DFT results

[HSE06] SnMgAgNaO4 (space group P2_1/c, No. 14): calculated band-gap energy = 2.80 eV
[r2SCAN+rVV10] Al2HgS4 (space group P-42c, No. 112): volume per atom = 22.4 A^3/atom [observed: Al2HgS4 (I-4): volume = 22.07 Å³/atom (diffraction)]
[r²SCAN] AuCu(0 1 1) surface (space group Pmma, No. 51): surface energy σ = 1.22 J/m^2
[r2SCAN+U, at the ground state's structure] SrBaSF2 (space group P3m1, No. 156): predicted Ce³⁺ 5d level position below the host CBM = 0.77 eV
[r²SCAN] Ga3Ta2Zr3C(11-20) surface (space group P6_3/mcm, No. 193): WF = 4.40 eV
[r2SCAN+U] VMg4O5 (space group I4/m, No. 87): magnetic moment per atom = 0.00 μ_B/atom
[r²SCAN] Mg3Cu6As4S12(13-44) surface (space group R3, No. 146) (remark: may be polar): surface energy σ = 0.44 J/m^2
[the study of doping limits (r2SCAN, against HSE06's band edges)] TaZn2N3 (space group Cmc2_1, No. 36): p-type doping limit above the VBM = 1.27 eV, n-type dopability limit below the conduction-band minimum (CBM) = 0.30 eV, max(n-type doping limit below CBM, p-type doping limit above VBM) = 1.27 eV
[r2SCAN+rVV10] Ta3P(3 1 0) surface (space group I-42m, No. 121): surface energy σ = 2.91 J/m^2
[r²SCAN] CoFeTi2 (space group Fm-3m, No. 225): shear elastic modulus = 89 GPa, Young's modulus (Y) = 222 GPa
[r²SCAN] Mg3Sc9B12F2 (space group P31m, No. 157): magnetic moment per atom = 0.03 μ_B/atom
[r²SCAN] Al20AsN19 (space group Pm, No. 6), neutral missing nitrogen atom (remark: unsure): net moment change per monovacancy (ΔM_vac) = 0.00 Bohr magnetons